First-principles data

CoNiSi4 (P4/nmm), Ge substituting for Si (next to 2 Co, 2 Ni and 6 Si), 1 in 32; PET-OMat-S (machine-learned potential); substitution energy E_sub 0.58 eV
tetragonal N4TiZr3 (P4/mmm), P on the N site (P(N)) (next to 1 Ti and 5 Zr), substituted fraction x = 1/16; DFT (r2SCAN); substitution energy E_sub 3.73 eV
GeSiC2 (R3m), neutral C interstitial, 28-atom cell, from the pure elements; DFT (r2SCAN) (remark: doubtful: it includes the strain energy of another functional's geometry); formation energy 5.78 eV
MgHgSeTe (R3m), neutral F interstitial, 28-atom cell, from the pure elements; DFT (r2SCAN) (remark: doubtful: it includes the strain energy of another functional's geometry); formation energy -3.57 eV
Fe2SSe, two-dimensional crystal; DFT-PBE (remark: doubtful: it includes the strain energy of another functional's geometry); alloy formation energy referenced to the corresponding FeS and FeSe sheets -4.852 meV/atom
fcc scandium; DFT (LDA); theoretical bandgap energy 0.00 eV; vs experiment: Sc (P63/mmc): band gap = 0 eV (a metal, no gap)
triclinic Al5As2P2Sb (P1); DFT (r2SCAN) (remark: doubtful: it includes the strain energy of another functional's geometry); energy of mixing ΔE_mix (reference states: Al5P3As2 and Al5Sb3As2, both in space group Imm2) 16.95 meV/atom
tetragonal H4TiV2 (I4_1/a); DFT (LDA) (remark: doubtful: it includes the strain energy of another functional's geometry); ΔH_f -0.45 eV per atom
monoclinic MgV2O6 (magnesium metavanadate) (C2/m), neutral Mg-on-vanadium antisite (Mg(V)), periodic cell with 27 atoms; DFT (LDA); total spin moment m_s of the cell 1 μB; maximum local spin moment 0.492 μB
monoclinic Ge6SiSn (Pm); PET-MAD-S 1.6 (machine-learned potential); ΔH_f 0.06 eV per atom
rhombohedral GeSb2Te4 (GST124) (R3m), two-dimensional crystal, 1 layer thick; hybrid DFT (HSE06) (remark: doubtful); electron affinity 4.75 eV
hexagonal MoNbS4 (P-6m2), neutral Nb-on-Mo antisite (Nb(Mo)), 24-atom supercell, elemental reference states; PBE+D3(BJ); formation energy -0.56 eV
CoAgAl (P3m1), Pb substituting for Ag, 1 in 9; DFT-PBEsol; substitution energy E_sub 0.55 eV
rhombohedral AgF4La (R-3m), neutral interstitial F (F(i)), 24-atom supercell, elemental reference states; DFT-PBEsol; formation energy -1.84 eV
triclinic Al2As4In3P (P1); DFT-PBEsol; length of lattice vector a 4.154 Å; unit-cell edge length b 7.182 Å; unit-cell edge length c 9.291 Å; calculated density 4.782 g/cm3; avg. NN distance r_NN 2.501 Å; avg. distance from P to its 4 NNs 2.456 Å
monoclinic AlAsGa2Sb2 (P2_1), In on the Ga site (In(Ga)) (next to 4 Sb), substituted fraction x = 1/8; DFT-PBEsol; length of lattice vector a 4.242 Å; unit-cell edge length b 6.985 Å; unit-cell edge length c 11.23 Å; average distance from the impurity site to the 4 nearest atoms 2.758 Å; ΔV_atom/V_atom 1.682 %
ZnCr2Se4 (Fd-3m), neutral Cr vacancy, 28-atom cell; DFT-PBE; theoretical HOMO-LUMO gap 0.000 eV
trigonal Cd7Se8Zn (P3m1), Ag on the Cd site (Ag(Cd)) (site 5 of 7), substituted fraction x = 1/21; DFT-PBEsol (remark: doubtful); total spin moment m_s of the cell 0.398 μB; maximum local spin moment 0.056 μB
rhombohedral Al4CuPt3 (R3); DFT (LDA); electronic density of states near the Fermi level (within about 0.4 eV) 0.215 states/eV per atom
cubic CuCr2S4 (copper thiochromite) (Fd-3m); DFT-PBEsol; ΔH_f -0.66 eV per atom
orthorhombic CN2Nb2W (Amm2), Bi on the Nb site (Bi(Nb)) (next to 2 C and 4 N), substituted fraction x = 1/10; r²SCAN+SOC; electronic density of states near the Fermi level (within about 0.4 eV) 0.146 states/eV per atom
orthorhombic GaIn2Sb3 (Imm2), (010) facet, 6.8 Å thick; hybrid DFT (HSE06); ionization potential (IP) 4.86 eV
kyawthuite (bismuth antimonate) (C2/c), neutral Sb-on-Bi antisite (Sb(Bi)), 36-atom supercell, elemental reference states; PBE+D3 (remark: doubtful: it includes the strain energy of another functional's geometry); formation energy -0.04 eV
trigonal Mg2SiO4 (magnesium orthosilicate) (P-3m1), F on the O site (F(O)) (site 1 of 2), substituted fraction x = 1/24; r²SCAN+D4; substitution energy E_sub 3.09 eV